{"formula": "Au2Sn", "sg": "P4/nmm, No. 129", "xc": "DFT-r2SCAN", "volume [Å³ per atom]": 20.5}
{"formula": "W2InSi3", "sg": "P4mm", "xc": "DFT-r2SCAN", "volume [Å³ per atom]": 15.1}
{"formula": "AgCs2F6Ga", "sg": "Fm-3m, No. 225", "xc": "PET-MAD-S 1.6 (machine-learned potential)", "volume [Å³ per atom]": 17.0}
{"formula": "HfZrMoGa", "sg": "P4mm", "xc": "SCAN", "volume [Å³ per atom]": 18.3}
{"formula": "Ge3IrLa", "sg": "I4mm, No. 107", "xc": "optB88-vdW", "volume [Å³ per atom]": 21.0}
{"formula": "ZnAs", "sg": "P-1", "xc": "DFT (LDA)", "volume [Å³ per atom]": 19.6, "expt.": "ZnAs (Pbca): volume 19.46 Å³/atom (100 K, diffraction)"}
{"formula": "O6Pd2RaSr", "sg": "P3m1, No. 156", "xc": "DFT-r2SCAN", "volume [Å³ per atom]": 15.1}
{"formula": "CaO2", "sg": "Cmcm", "case": "-1.5% biaxial strain in the (001) plane", "xc": "AM05", "volume [Å³ per atom]": 13.8}
{"formula": "Ba2Mg3Si", "sg": "R-3m", "xc": "DFT-PBEsol", "volume [Å³ per atom]": 28.2}
{"formula": "AgKMgTe2", "sg": "I-4m2, No. 119", "xc": "PET-OMat-S (machine-learned potential)", "volume [Å³ per atom]": 31.7}
{"formula": "body-centered tetragonal indium", "xc": "DFT-HSE06", "volume [Å³ per atom]": 26.6, "expt.": "volume 25.49 Å³/atom (diffraction)"}
{"formula": "Al3CuSb2Te2", "sg": "P-4m2, No. 115", "xc": "HISS", "volume [Å³ per atom]": 28.2}
{"formula": "TaRh", "sg": "Pnma", "xc": "DFT-r2SCAN", "volume [Å³ per atom]": 15.9}
{"formula": "AlC2SeTi4", "sg": "P-6m2, No. 187", "xc": "DFT-r2SCAN", "volume [Å³ per atom]": 13.7}
{"formula": "Cd2La3", "sg": "I4/mmm, No. 139", "xc": "DFT-PBEsol", "volume [Å³ per atom]": 29.4}
{"formula": "Hf3P4Ti", "sg": "P3m1, No. 156", "case": "at 5 GPa", "xc": "DFT-HSE06", "volume [Å³ per atom]": 16.7}